Calculated properties

cubic sodium oxide (Na2O) (Fd-3m), +1% biaxial strain in the (111) plane
functional: r2SCAN+D3(BJ)-ATM
volume per atom: 40.8 Å³ per atom
experiment: unstrained Na2O (Fm-3m): volume = 14.25 Å³/atom (diffraction)

Ti2VRuN4 (P-6m2)
functional: MS-PBEl
volume per atom: 9.5 Å³ per atom

orthorhombic WMoRuNi (Pmm2), -1.6% uniaxial strain along [010]
functional: r²SCAN
volume per atom: 13.9 Å³ per atom

monoclinic Sn2NbTe4 (C2/m)
functional: PBEsol
volume per atom: 29.2 Å³ per atom

orthorhombic TaAg (Cmme)
functional: r²SCAN
volume per atom: 17.6 Å³ per atom

rhombohedral CoPdN3 (R3c)
functional: PBEsol
volume per atom: 9.4 Å³ per atom

orthorhombic Sc2S2Te (Immm)
functional: PET-MAD-S 1.6 (machine-learned potential)
volume per atom: 25.4 Å³ per atom

rhombohedral cesium oxide (Cs2O) (R-3m)
functional: r2SCAN+D3(BJ)
volume per atom: 33.2 Å³ per atom

orthorhombic Pb3SnSe3Te (Amm2)
functional: PET-MAD-S 1.6 (machine-learned potential)
volume per atom: 30.5 Å³ per atom

orthorhombic MgNiZn10 (Imm2)
functional: PBEsol
volume per atom: 13.8 Å³ per atom

monoclinic Ti2Ta2Nb2C3 (C2/m), +0.75% biaxial strain in the (001) plane
functional: r²SCAN
volume per atom: 13.8 Å³ per atom

monoclinic Zn2Pb4I11Br (Pm)
functional: r2SCAN+rVV10
volume per atom: 40.2 Å³ per atom